wurtzite AlN with Sc on 25% of the cation sites, stress-free, one quasi-random Al36Sc12N48 cell
functional: PBEsol
a-axis length: 3.226 Å
c-axis lattice parameter: 4.990 Å

wurtzite AlN doped with 20.8% Sc on the cation sites, fully relaxed, single Al38Sc10N48 SQS
functional: PBEsol
a-axis length: 3.205 Å
c-axis lattice parameter: 5.002 Å

a random fcc Cu0.917Pt0.083 alloy
functional: r2SCAN
cell parameter a: 3.616 Å
⟨r_Cu-Cu⟩, mean bond length: 2.550 Å
mean Cu-Pt bond distance: 2.591 Å
⟨r_Pt-Pt⟩, mean bond length: 2.692 Å

scandium monogermanide in Cmcm, #63, lattice parameters ordered b > a > c
functional: PBEsol
unit cell dimension a: 3.977 Å
unit-cell edge length b: 10.001 Å
c-axis lattice parameter: 3.737 Å
experimental value: a = 4.007, b = 10.06, c = 3.762 Å (powder, diffraction, on the paper's own axes)

w-AlN:(Ca,O) with Ca substituting 4.17% of cations and O substituting 4.17% of anions, fully relaxed, single Al46Ca2N46O2 SQS
functional: r2SCAN
remark: not checked against measurements
a-axis length: 3.133 Å
c-axis lattice parameter: 4.998 Å

tungsten silicide in I4/mmm, #139
functional: r2SCAN
unit cell dimension a: 3.213 Å
c-axis lattice parameter: 7.805 Å
experimental value: a = 3.21 Å (MoSi2 type)

wurtzite ZnO with Mg on 8.33% of the cation sites, stress-free, one quasi-random Zn44Mg4O48 cell
functional: HSE06
remark: not checked against measurements
a-axis length: 3.250 Å
c-axis lattice parameter: 5.212 Å

D022 VNi3 in I4/mmm
functional: PBEsol
unit cell dimension a: 3.480 Å
c-axis lattice parameter: 7.111 Å
experimental value: a = 3.542, c = 7.173 Å (D022)

B4 Al0.83Sc0.17N with 4.17% cation deficiency and 4.17% nitrogen deficiency in the form of charge-compensating vacancies, fully relaxed, single Al38Sc8N46 SQS
functional: LDA
a-axis length: 3.187 Å
c-axis lattice parameter: 4.899 Å

CrB-type VB in Cmcm
functional: PBEsol
unit cell dimension a: 3.0145 Å
unit-cell edge length b: 7.9705 Å
c-axis lattice parameter: 2.9473 Å
experimental value: a = 3.06, b = 8.048, c = 2.972 Å (on the paper's own axes)

polar orthorhombic (Pca21) ZrO2 with Gd on 6.25% of the cation sites, Ge on 3.12% of the cation sites and compensating vacancies on 1.56% of the O sites, stress-free, one quasi-random Zr29Gd2GeO63 cell
functional: r²SCAN+rVV10
remark: not checked against measurements
a-axis length: 5.273 Å
unit-cell edge b: 5.086 Å
c-axis lattice parameter: 5.113 Å

polar orthorhombic (Pca21) HfO2 with Ni on 9.38% of the cation sites and compensating vacancies on 4.69% of the O sites, fully relaxed, single Hf29Ni3O61 SQS
functional: HSE06
remark: not checked against measurements
a-axis length: 5.210 Å
unit-cell edge b: 5.032 Å
c-axis lattice parameter: 5.065 Å